DFT results

LDA predicts that B6N5As [Cm, No. 8] has a volume per atom of 11.3 Å^3/atom.
GGA-PBE gives NbP [I41md] a volume per atom of 16.0 Å^3/atom.
GFN1-xTB (tight binding) predicts that ordered Ge0.9Si0.1 [I-4m2, No. 119] (sheared by +3.6% between the [001] and [100] axes) has an E_strained − E_unstrained of 3.953 meV atom⁻¹ and a stress in shear of 1.459 GPa.
LDA predicts that a 2D sheet of TiSnSe4 (remark: without LO-TO splitting) has a maximum zone-center phonon frequency (no LO-TO splitting) of 273 cm-1.
SCAN gives LaScSi2O7 [C2, No. 5] (remark: doubtful) a directionally averaged hole effective mass (harmonic mean) of 2.637 m_e.
PBE+rVV10L gives Al2B4N3P3 [P3m1, No. 156] (remark: doubtful: it includes the strain energy of another functional's geometry) a formation energy of 0.03 eV atom⁻¹.
GGA-PBEsol gives PdFeCo3Ni3 [P4mm, No. 99] a formation energy of 0.01 eV atom⁻¹.
AM05 gives beta-LiAl a volume per atom of 15.8 Å^3/atom.
GGA-PBEsol predicts that LiSbHf2O6 [I-42m, No. 121] (at a pressure of 4 GPa) has a volume per atom of 12.3 Å^3/atom.
GGA-PBEsol gives ordered Sn0.5Ge0.5O2 [Cmmm, No. 65] a minimum optical phonon frequency ω_min at the Γ point (imaginary modes negative) of 116.1 cm-1.
PBE+D3(BJ) gives wurtzite CdS [P63mc] a length of lattice vector a of 4.136 Å, a cell length c of 6.739 Å, a mass density of 4.806 g/cm³, a mean nearest-neighbour (NN) spacing of 2.530 Å and a minimum Cd–neighbor distance d_min of 2.530 Å. As measured, it has a = 4.137, c = 6.716 Å (300 K) and a density of 4.82 g/cm³ (hexagonal, 298 K).
GGA-PBE predicts that beta-Si3N4 (initial structure: P63) has a mean clamped-ion dielectric constant of 4.250. Measurements on it find an electronic permittivity of 4.
r²SCAN predicts that Sn3PtS7Se [R3m, No. 160] (+1% axial strain in the [0001] direction) (remark: doubtful) has a mean clamped-ion dielectric constant of 7.303 and a directionally averaged long-wavelength refractive index of 2.702.
GGA-PBEsol predicts that YSc4N5 [C2/m, No. 12] (+2% biaxial strain parallel to (001)) has an E_strained − E_unstrained of 12.06 meV atom⁻¹ and a ⟨σ∥⟩ (tension positive) of 8.120 GPa.
MACE-MPA-0 (machine-learned potential) predicts that Au2ZnO4 [I41/amd, No. 141] has a formation energy of -0.53 eV atom⁻¹.
GGA-PBE predicts that Mg2GeSiN4 [Pc, No. 7] (+1.5% axial strain in the [001] direction) has an E_strained − E_unstrained of 1.746 meV atom⁻¹ and a uniaxial tensile stress (negative in compression) of 3.376 GPa.